Simulation summary

compound  symmetry  system  theory  remark  result  experimental value
aluminum (Al)  -  -3.6% uniaxial strain along [111]  HSE06 hybrid DFT  -  calculated band gap Eg 0.00 eV  unstrained Al (Fm-3m): band gap = 0 eV (a metal, no gap)
CuNaS  P63/mmc  -  DFT-LDA  -  calculated band gap Eg 0.27 eV  -
NbTaSiC3  P3m1  on the lattice of TaCrSiC3  r2SCAN meta-GGA  without LO-TO splitting  highest Γ-point phonon frequency 822 cm^-1  -
MgYLa2  Pmmm  -  AM05  -  near-Fermi-level density of states (DOS, window half-width ≈ 0.2 eV) 1.188 states/eV per atom; Fermi-surface average of vF 2.532 10⁵ m/s  -
Cd4PbTe5  Imm2  -  r2SCAN meta-GGA  -  heat of formation -0.49 eV per atom  -
Pt2Ir3Gd  Cmmm  -  HISS  -  magnetization M 1.11 μB/atom  -
layered LCO  R-3m  +3.6% uniaxial strain along [1-100], other dimensions held  SCAN+rVV10  -  E_strained − E_unstrained 12.40 meV atom⁻¹; uniaxial stress (tension positive) 14.24 GPa  -
KCu4S3  P4/mmm  -  r2SCAN meta-GGA  -  unit-cell parameter a 3.852 Å; lattice parameter c 9.321 Å; calculated density 4.676 g/cm³; mean nearest-neighbour distance 2.442 Å  a = 3.908, c = 9.28 Å (KCu4S3 type, single crystal, X-ray diffraction), density = 4.565 g/cm³ (tetragonal, X-ray density)
Al3PAs2  Imm2  -  PET-MAD-S 1.6 (machine-learned potential)  -  average volume per atom 22.1 Å³ per atom  -
Al3Cu2NiY3  P-62m  -  vdW-DF-cx  -  near-Fermi-level density of states (DOS, window half-width ≈ 0.2 eV) 0.792 states/eV per atom  -
Ni2VSi2  I4/mmm  -  HISS  -  min. optical phonon freq. at Γ (imag. as negative) 156.9 cm^-1  -
beta-TaNO  P21/c  -0.8% biaxial strain in the (010) plane  SG4  -  calculated band gap Eg 1.82 eV  unstrained TaNO (P21/c): band gap = 2.4 eV (powder, diffuse reflectance)
AuRbCsBr  F-43m  -  PET-MAD-S 1.6+D3(BJ) (machine-learned potential)  -  min. optical phonon freq. at Γ (imag. as negative) 54.47 cm^-1  -
ZnCu2SiS2Te2  C2  -  B3LYP  -  min. optical phonon freq. at Γ (imag. as negative) 68.53 cm^-1  -
2H-molybdenum ditelluride  P63/mmc  -2% biaxial strain in the (0001) plane  r2SCAN+rVV10  -  average volume per atom 25.0 Å³ per atom  unstrained MoTe2 (P63/mmc): volume = 24.96 Å³/atom (diffraction)
SnHfO4  I41/amd  -  HSE06+BSE  -  BSE refractive index at 589 nm 2.155  -
B5N4P  I-4m2  -  GFN1-xTB (tight binding)  -  min. optical phonon freq. at Γ (imag. as negative) 260.2 cm^-1  -
CuLa2PS5  Ima2  -  r2SCAN meta-GGA  without LO-TO splitting  highest Γ-point phonon frequency 477 cm^-1  -
AlAgSiS4  I-4  +0.5% biaxial strain in the (001) plane  DFT (PBEsol)  -  min. optical phonon freq. at Γ (imag. as negative) 64.46 cm^-1; average high-frequency dielectric constant 5.714; directionally averaged long-wavelength refractive index 2.390; birefringence n∥ − n⊥ relative to the optic axis -0.009  -
GaInO3  Cmc21  +0.75% uniaxial strain along [100]  MACE-MPA-0+D3(BJ) (machine-learned potential)  -  average volume per atom 12.8 Å³ per atom  unstrained GaInO3 (P63/mmc): volume = 11.42 Å³/atom (diffraction)
Ba4ClF7  Pm  -  r2SCAN meta-GGA  -  average volume per atom 20.6 Å³ per atom  -
AlPd2Ba  P63/mmc  -  r2SCAN meta-GGA  -  heat of formation -0.75 eV per atom  -
Zn5Cd2Te7  R3m  -  Stillinger-Weber (force field)  -  min. optical phonon freq. at Γ (imag. as negative) 22.23 cm^-1  -
BiTl3S4  I4/mmm  -  r2SCAN meta-GGA  -  average volume per atom 25.5 Å³ per atom  -